First-principles data

Compound & Space group & System & measured & Theory & Result \\
\hline
Sc4In2AlN7 & C2/m & Ti substituting for Sc (site 2 of 2), 1 in 8 & - & rev-vdW-DF2 & theoretical widest gap in the density of states around EF 0.751 eV; theoretical ε(lowest unoccupied) − ε(highest occupied) 0.000 eV \\
Y2TaNbO8 & Cm & - & - & r2SCAN+rVV10 & theoretical widest gap in the density of states around EF 3.940 eV; theoretical ε(lowest unoccupied) − ε(highest occupied) 3.940 eV \\
In3GaP4 (indium gallium phosphide) & Pm & Fe dopant on a Ga site (Fe_Ga), 1 out of 4 & In0.75Ga0.25P (P63mc): band gap 1.6 eV (nanostructure, 10 K, photoluminescence assigned to band-to-band emission) & hybrid DFT (HSE06) & theoretical widest gap in the density of states around EF 1.076 eV; theoretical ε(lowest unoccupied) − ε(highest occupied) 1.076 eV; total spin moment ms of the cell 5 μB; largest atomic spin magnetic moment 3.830 μB \\
V3O7 & Pmmn & neutral O vacancy (site 1 of 3), 40-atom cell & - & HSE06+D3(BJ) & theoretical widest gap in the density of states around EF 1.448 eV; theoretical ε(lowest unoccupied) − ε(highest occupied) 0.464 eV; total spin moment ms of the cell 6 μB; largest atomic spin magnetic moment 1.273 μB \\